r2SCAN+U+rVV10 run on V(BF4)2 in C2/m finished: upper limit of the phonon spectrum = 1335 cm-1, highest Γ-point LO phonon wavenumber = 1333 cm-1, average phonon frequency = 457 cm-1, T_D derived from the average phonon frequency = 876 K, width of the largest phonon bandgap = 171 cm-1, ZPE = 84.9 meV/atom
r2SCAN+rVV10 run on H2S (dihydrogen sulfide) in Pbcm finished: upper limit of the phonon spectrum = 2575 cm-1, highest Γ-point LO phonon wavenumber = 2572 cm-1, average phonon frequency = 844 cm-1, T_D derived from the average phonon frequency = 1619 K, width of the largest phonon bandgap = 1278 cm-1, ZPE = 157.0 meV/atom; vs lab value: H2S (phase not stated): Debye temperature 130 K (calorimetric, from low-temperature heat capacity)
r²SCAN run on GaCr5Se8 in F-43m (remark: may be too low, without LO-TO splitting) finished: upper limit of the phonon spectrum = 280 cm-1
r²SCAN run on B11 ZrAg in P4/nmm finished: upper limit of the phonon spectrum = 218 cm-1, average phonon frequency = 134 cm-1, T_D derived from the average phonon frequency = 256 K, width of the largest phonon bandgap = 0 cm-1, ZPE = 24.9 meV/atom, constant-volume specific heat capacity at 298 K = 0.241 J/(g K)
r2SCAN+rVV10 run on Cs2WS4 (cesium tetrathiotungstate) in Pnma finished: upper limit of the phonon spectrum = 494 cm-1, highest Γ-point LO phonon wavenumber = 494 cm-1, average phonon frequency = 170 cm-1, T_D derived from the average phonon frequency = 326 K, width of the largest phonon bandgap = 267 cm-1, ZPE = 31.6 meV/atom
r²SCAN run on Rb2Pt(IO3)6 in R-3 finished: upper limit of the phonon spectrum = 833 cm-1, highest Γ-point LO phonon wavenumber = 833 cm-1, average phonon frequency = 331 cm-1, T_D derived from the average phonon frequency = 635 K, width of the largest phonon bandgap = 92 cm-1, ZPE = 61.5 meV/atom
r²SCAN run on Sr3Si2B6O16 in P-1 finished: upper limit of the phonon spectrum = 1456 cm-1, highest Γ-point LO phonon wavenumber = 1446 cm-1, average phonon frequency = 578 cm-1, T_D derived from the average phonon frequency = 1109 K, width of the largest phonon bandgap = 76 cm-1, ZPE = 107.5 meV/atom
r2SCAN+rVV10 run on SmOBr in P4/nmm finished: upper limit of the phonon spectrum = 592 cm-1, highest Γ-point LO phonon wavenumber = 573 cm-1, average phonon frequency = 228 cm-1, T_D derived from the average phonon frequency = 437 K, width of the largest phonon bandgap = 134 cm-1, ZPE = 42.4 meV/atom
r²SCAN run on La2(SeO4)3 (lanthanum(III) selenate) in R-3c finished: upper limit of the phonon spectrum = 976 cm-1, highest Γ-point LO phonon wavenumber = 976 cm-1, average phonon frequency = 368 cm-1, T_D derived from the average phonon frequency = 705 K, width of the largest phonon bandgap = 413 cm-1, ZPE = 68.4 meV/atom
r2SCAN+rVV10 run on Sr2OI2 in Ibam finished: upper limit of the phonon spectrum = 463 cm-1, average phonon frequency = 145 cm-1, T_D derived from the average phonon frequency = 277 K, width of the largest phonon bandgap = 83 cm-1, ZPE = 26.9 meV/atom, constant-volume specific heat capacity at 298 K = 0.263 J/(g K)
r2SCAN+rVV10 run on orthorhombic stannous selenide in Pnma finished: upper limit of the phonon spectrum = 193 cm-1, average phonon frequency = 107 cm-1, T_D derived from the average phonon frequency = 206 K, width of the largest phonon bandgap = 18 cm-1, ZPE = 19.9 meV/atom, constant-volume specific heat capacity at 298 K = 0.246 J/(g K); vs lab value: Debye temperature 206 K (orthorhombic Pnma, single crystal, calorimetric, heat capacity)
r2SCAN+U run on FeZr3F15 in R-3c finished: upper limit of the phonon spectrum = 654 cm-1, average phonon frequency = 300 cm-1, T_D derived from the average phonon frequency = 575 K, width of the largest phonon bandgap = 49 cm-1, ZPE = 55.8 meV/atom, constant-volume specific heat capacity at 298 K = 0.637 J/(g K)
r²SCAN run on Sr5Ga2F16 in Ccce finished: upper limit of the phonon spectrum = 585 cm-1, average phonon frequency = 247 cm-1, T_D derived from the average phonon frequency = 473 K, width of the largest phonon bandgap = 15 cm-1, ZPE = 45.9 meV/atom, constant-volume specific heat capacity at 298 K = 0.566 J/(g K)
r2SCAN+U run on La2CuFeO6 in R-3 (remark: may be too low, without LO-TO splitting) finished: upper limit of the phonon spectrum = 633 cm-1
r²SCAN run on PrBS3 in Pna21 finished: upper limit of the phonon spectrum = 891 cm-1, highest Γ-point LO phonon wavenumber = 891 cm-1, average phonon frequency = 297 cm-1, T_D derived from the average phonon frequency = 569 K, width of the largest phonon bandgap = 351 cm-1, ZPE = 55.2 meV/atom
r²SCAN run on Sc3InS6 in R3 finished: upper limit of the phonon spectrum = 392 cm-1, highest Γ-point LO phonon wavenumber = 392 cm-1, average phonon frequency = 211 cm-1, T_D derived from the average phonon frequency = 404 K, width of the largest phonon bandgap = 0 cm-1, ZPE = 39.2 meV/atom